Calculated properties

| Formula | Symmetry | System | Theory | Atomic volume [Å³/atom] | measured |
|---|---|---|---|---|---|
| Mo2AlC MAX phase | - | - | HSE | 13.0 | - |
| CaF2-type nickel disilicide | - | -1.5% biaxial strain in the (110) plane | GFN1-xTB (tight binding) | 14.9 | unstrained NiSi2 (Fm-3m): volume 13.17 Å³/atom (diffraction) |
| InB3As2Sb2 | R3m | - | GGA-PBEsol | 18.9 | - |
| Rb2SeI4 | I4/mmm | - | GGA-PBEsol | 45.1 | - |